First-principles data

formula, symmetry, functional, remark, enthalpy of formation [eV per atom], observed
NbTaN₂, #174, LAK, doubtful: it includes the strain energy of another functional's geometry, -1.2, -
Pb2TiMoO6, Fm-3m, GGA-PBEsol, -, -2.1, -
LiVNCl, P-6m2, GGA-PBEsol, -, -0.8, -
In₇EuRb₂, #63, PBE+U, -, -0.2, -
Pt₂ZnCdF₁₂, #2, PET-MAD-S 1.6 (machine-learned potential), -, -1.9, -
Bi₂Sc₂AsCl, #156, PBE+D3(BJ), -, -0.6, -
TiZrSe₄, #164, PBE+D3(BJ), -, -1.2, -
Hf₂CaBaO₆, #225, GGA-PBE, -, -3.3, -
TaNbC2, P3m1, LAK, doubtful: it includes the strain energy of another functional's geometry, -0.5, -
HgPbSSe, #160, MACE-MPA-0 (machine-learned potential), -, -0.2, -
TiWS₂Se₂, #187, GGA-PBE, doubtful: it includes the strain energy of another functional's geometry, -0.9, -
InNi3, I4/mmm, GGA-PBE, doubtful: it includes the strain energy of another functional's geometry, 0.0, "InNi3 (P63/mmc): formation enthalpy -46.93 kJ/mol (298.15 K, experimental value quoted from Schmid)"
Bi₂Au₃PS₆, #164, LDA, doubtful: it includes the strain energy of another functional's geometry, 0.0, -
Pt₃ZrS₄Se₄, #156, PBE+D3(BJ), -, -0.7, -
InKS₂, #166, GGA-PBEsol, -, -0.9, -
Ta₂ScLuO₈, #3, GGA-PBE, -, -3.3, -